Simulation summary

triclinic BeLaMgN4P (#1), gap: HSE06, wavelength: 589, thickness: 500 by an independent-particle absorption spectrum (r2SCAN, shifted to HSE06's gap) -> theoretical optical absorption edge minus bandgap 0.24 eV, 589 nm refractive index 2.31, 589 nm birefringence 0.079
cubic In7Pd16Th6 (#225) by r2SCAN -> volume 20 A^3/atom
MgScHfN3 (Imm2) by r2SCAN -> magnetic moment 0.0 μB per atom
rhombohedral Mg3Mn3O16V4 (#155) by r2SCAN+U -> maximum on-site magnetic moment 4.11 μ_B, spontaneous magnetization 0.00 T, energy of the lowest non-ferromagnetic order relative to the ferromagnetic state -8 meV per magnetic atom
orthorhombic OSiTi3 (#63), (131) facet by r2SCAN -> specific surface energy 1.9 J m⁻²
FeGa3O6 (Ia-3) by r2SCAN+U -> K_0 208 GPa
hexagonal Ge3OZr5 (#193), (0001) facet by PBEsol -> specific surface energy 1.9 J m⁻²
monoclinic Cl4La2Ni (#11) by r2SCAN+rVV10 -> formation energy -2.1 eV per atom
trigonal Hf3In2S6 (#162) by r2SCAN -> shear modulus 18 GPa, elastic modulus (E) 47 GPa
Sc3V11C12 (Cm) by r2SCAN -> formation energy -0.4 eV per atom
tetragonal Hf2Si2Ti (#127), (221) facet by r2SCAN -> E_vac − E_F 4.0 eV
orthorhombic BMoRe (#69), dilute limit of Cu doping by r2SCAN -> solution energy of Cu 1.10 eV, enthalpy of solution of Cu at saturation 1.10 eV, misfit volume of Cu -3.0 Å3, excess of the dissolution enthalpy at saturation over its element-referenced value 0.00 eV
tetragonal Ce7In3O2 (#139) by r2SCAN -> formation energy -1.3 eV per atom
trigonal Bi10MnTe7 (#164) by r2SCAN+rVV10 -> E_exf 27.3 meV/Å², exfoliation energy E_exf (dispersion term omitted) 10.5 meV/Å²
Tl3PmCl6 (P21/c) by r2SCAN+rVV10 -> formation energy -1.8 eV per atom
orthorhombic AlBO4Zn (#62) by r2SCANh -> volume 9 A^3/atom
monoclinic ordered Mg0.4Cd0.2Zn0.4S (#5) by r2SCAN -> density 3.43 g/cm³, E_compound − E_competing phases 22 meV/atom, atomization energy per atom 3.42 eV per atom
hexagonal N4Si2W (#194) by r2SCAN+rVV10 -> shear modulus 102 GPa, elastic modulus (E) 247 GPa
Li3CuGaAl3Ge8N16 (P1) by r2SCAN -> magnetic moment 0.0 μB per atom
tetragonal As2Cd (#98) by r2SCAN -> density 5.71 g/cm³, E_compound − E_competing phases -31 meV/atom, atomization energy per atom 2.42 eV per atom [lab value: density = 5.64 g/cm³ (tetragonal)]
MgAl2SiN4 (Pmn21) by HSE06 -> theoretical bandgap energy 5.7 eV
tetragonal CuInTe2 (#92) by r2SCAN+rVV10 -> density 5.74 g/cm³, E_compound − E_competing phases 70 meV/atom, atomization energy per atom 3.21 eV per atom [lab value: CuInTe2 (I-42d): cohesive energy = 2.78 eV per atom (mass spectrometry); CuInTe2 (chalcopyrite, I-42d): density = 6.1 g/cm³]
As7Cl3 (P-3) by r2SCAN+rVV10 -> formation energy -0.3 eV per atom
monoclinic RbS4SiY (#4) by an estimate of Ce³⁺'s light (PBEsol ΔSCF and a learned potential's force constants) -> estimated Ce³⁺ Stokes shift 0.29 eV, estimated FWHM of each of the two Ce³⁺ emission bands at 300 K 212 meV
tetragonal AgBa2Nb3O10 (#119) by DD-r2SCANH with spin-orbit coupling -> theoretical bandgap energy 2.9 eV
BaTiW29Al4Ge2B32 (P2/m) by r2SCAN -> density 13.07 g/cm³, E_compound − E_competing phases 28 meV/atom, atomization energy per atom 7.02 eV per atom, D(E_F) 0.29 per eV per atom
monoclinic PoRb3Sc3Se5 (#8) by r2SCAN -> density 4.73 g/cm³, E_compound − E_competing phases 19 meV/atom, atomization energy per atom 4.15 eV per atom
monoclinic CdMg4Se4Te2Zn (#4) by r2SCAN+rVV10 -> shear modulus 17 GPa, elastic modulus (E) 46 GPa
monoclinic BiO2 (#15), ion: O, by: vacancy, directions: 1 by a search for hops corrected in HSE06 (with a learned potential, which alone relaxed some or all structures) (remark: here with no correction for the supercell's size) -> O vacancy migration barrier along the lowest-energy path (HSE06) 0.48 eV
triclinic Nb3O6Y (#2) by r2SCAN -> formation energy -2.8 eV per atom
tetragonal ordered BaHf0.25Ti0.75O3 (#107) by HSE06 -> theoretical bandgap energy 3.6 eV
IrCu2Zn (P4/nmm), (104) surface by r2SCAN -> specific surface energy 1.6 J m⁻²